{"formula": "WMo", "sg": "Cmmm", "case": "-3.6% biaxial strain in the (001) plane", "xc": "DFT (PBE)", "a-axis lattice constant [Å]": 3.061, "lattice parameter b [Å]": 4.339, "cell length c [Å]": 4.624, "density ρ [g/cc]": 15.13, "average nearest-neighbor distance [Å]": 2.655, "smallest first-neighbour distance of molybdenum [Å]": 2.655}
{"formula": "rhombohedral InV₃O₆", "sg": "R3, #146", "case": "ferromagnetic (101̄0) planes stacked antiferromagnetically", "xc": "DFT (PBE)", "magnetization M [μ_B/atom]": 0.00}
{"formula": "NaTlO", "sg": "P63mc", "case": "+1% biaxial strain in the (0001) plane", "xc": "DFT (PBEsol)", "volume per atom [Å^3/atom]": 20.1}
{"formula": "monoclinic NiZrHf₂Si₄", "sg": "Pm, #6", "xc": "LAK", "remark": "doubtful: it includes the strain energy of another functional's geometry", "E_f [eV per atom]": -0.49}
{"formula": "orthorhombic manganese distannide", "sg": "Fddd, #70", "xc": "DFT (PBE)", "remark": "not the ground state", "density ρ [g/cc]": 8.076, "average nearest-neighbor distance [Å]": 2.786, "a-axis lattice constant [Å]": 5.445, "lattice parameter b [Å]": 9.552, "cell length c [Å]": 18.49, "mean Mn-site bond distance (CN = 10) [Å]": 2.806}
{"formula": "cubic ordered NiAl₀.₇₅In₀.₂₅", "sg": "Im3̄m, #229", "xc": "DFT (PBEsol)", "E_f [eV per atom]": -0.48}
{"formula": "SnSi4", "sg": "C2/m", "xc": "r²SCAN+SOC", "polycrystalline transverse sound velocity [km s⁻¹]": 4.056, "ΘD (elastic) [K]": 472.2}
{"formula": "tetragonal NbHfSr₂O₆", "sg": "P4/mmm, #123", "xc": "SCAN", "remark": "doubtful: it includes the strain energy of another functional's geometry", "E_f [eV per atom]": -3.37}
{"formula": "rhombohedral Zn₃Mg₄O₇", "sg": "R3̄m, #166", "xc": "r2SCAN meta-GGA", "E_f [eV per atom]": -2.35}
{"formula": "Ca4Mn5P5", "sg": "Amm2", "xc": "DFT (PBE)", "E_f [eV per atom]": -0.56}
{"formula": "trigonal Zn₅CdSeTe₅", "sg": "P3m1, #156", "xc": "Stillinger-Weber (force field)", "volume per atom [Å^3/atom]": 28.2}
{"formula": "cubic cobaltosic oxide", "sg": "Fd3̄m, #227", "case": "at p = 4.5 GPa", "xc": "mBJ", "maximum local spin moment [μB]": 3.064, "experiment": "Co3O4 (normal spinel, Fd-3m) at ambient pressure: ordered moment = 3.02 μB (for Co)"}